Calculated properties

formula & space group & case & functional & remark & result & expt. \\
\hline
LaGaSe₂ & #166 & light: 405, lifetime: 1, gap: HSE06, bands: semilocal & HSE06, with r2SCAN's spin-orbit correction & - & calculated band-gap energy (E_g) in the PV cell 1.38 eV & - \\
thiospinel manganese thiochromite & - & - & PBEsol+DMFT at 600 K with a fixed double counting, paramagnetic & - & paramagnetic DMFT band gap 1.1 eV; maximum root-mean-square z component of the instantaneous local moment in DMFT 4.49 Bohr magnetons; long-lived local magnetic moment (DMFT) 4.43 Bohr magnetons & - \\
(131) LiV₂N₃ surface & #12 & - & r2SCAN & - & surface energy γ 0.71 J m-2 & - \\
CaRu2As2 & I4/mmm & - & r2SCAN+rVV10 & - & bulk elastic modulus 111 GPa & - \\
zinc-blende aluminum phosphide & #216 & - & AFQMC on cohesion (against r2SCAN) & - & ΔE_coh (AFQMC − DFT) 0.09 eV per atom & - \\
BiInO₂ & #194 & - & r2SCAN+rVV10 & - & mass density 8.90 g/cc; energy relative to the most stable decomposition products 59 meV atom⁻¹; cohesion energy 4.14 eV per atom; density of states at the Fermi level 0.13 per eV per atom & - \\
C₄H₇O₄N₇ & #2 & - & r2SCAN+rVV10 & - & average volume per atom 9.1 Å³/atom & volume 9.74 Å³/atom (173 K, diffraction) \\
Y₃Ni₂Zn₉ & #71 & - & r2SCAN & - & bulk elastic modulus 92 GPa & - \\
Ti₃TlC & #221 & - & r2SCAN & - & enthalpy of formation -0.53 eV per atom & - \\
D019 La₃Al & - & - & r2SCAN & - & calculated energy gap 0.00 eV & band gap 0 eV (a metal, no gap) \\
Mn₃GeO₆ & #146 & transition: Curie & HSE06 fit to orders & - & T_C^MFA (HSE06 total-energy mapping) 217 K; paramagnetic Curie temperature θ_p by energy-mapping analysis with HSE06 -170 K; width of the magnon spectrum from mapping HSE06 energies of magnetic orders onto a spin model 34 meV; magnon stiffness by total-energy mapping with HSE06 131 meV Å² & - \\
CsNa2Sb & Pmmn & - & HSE06 & - & calculated smallest direct band-gap energy E_g,dir 1.02 eV; calculated band gap with SOC 0.92 eV & - \\
Ca2ZnGe3 & P63/mmc & (10-14) surface & r2SCAN & - & vacuum work function 3.89 eV & - \\
Sc₄Ni₃Pb₄ & #146 & - & r2SCAN & - & average volume per atom 22.5 Å³/atom & - \\
sulvanite-type copper vanadium telluride & - & - & r2SCAN+rVV10 & - & −ΔE_rxn for O₂ uptake 6.62 eV per molecule; first-step gravimetric O₂ capacity 3.2 % & - \\
Ti₂VO₅ & #15 & - & HSE06 & - & calculated energy gap 1.32 eV & - \\
CuFeO₃ & #148 & - & r2SCAN & - & mass density 5.76 g/cc; energy relative to the most stable decomposition products 27 meV atom⁻¹; cohesion energy 4.55 eV per atom & - \\
hexagonal PtSn & - & - & the RPA on formation and cohesion (on r2SCAN's orbitals) & from white Sn & RPA formation energy -0.656 eV per atom & formation enthalpy -117 kJ/mol (give or take 0.022, at 298 K, by direct calorimetry) \\
Be2SiO4 & R-3 & - & r2SCAN+rVV10 & - & lowest Γ-point optical vibrational wavenumber 160 cm-1; highest phonon frequency at Γ with the non-analytical term correction 1127 cm-1 & - \\
GeI2Cl2 & C2/c & (112) surface & r2SCAN+rVV10 & - & surface energy γ 0.10 J m-2 & - \\
Zr₅Mn & #65 & - & r2SCAN & - & mass density 6.72 g/cc; energy relative to the most stable decomposition products 114 meV atom⁻¹; cohesion energy 5.21 eV per atom; density of states at the Fermi level 0.60 per eV per atom & - \\
Sn₃Se₄ & #166 & - & r2SCAN+rVV10 & - & total magnetic moment per atom 0.00 μ_B/atom & - \\
SmMn₇O₁₂ & #204 & - & r2SCAN & - & bulk elastic modulus 213 GPa & - \\
(111) orthorhombic dimanganese boride surface & - & - & r2SCAN & - & surface energy γ 2.70 J m-2 & - \\